{"compound": "CeCo3B2", "space_group": "#191", "method": "PBEsol+SOC", "average DOS within approximately ±0.2 eV of the Fermi level [states/eV per atom]": 0.561}
{"compound": "silver thiophosphate", "space_group": "#121", "system": "(001) biaxial strain, ε = -3%", "experiment": "unstrained Ag3PS4 (Pmn21): volume 21.32 Å³/atom (diffraction)", "method": "r2SCAN", "volume [Å³/atom]": 21.3}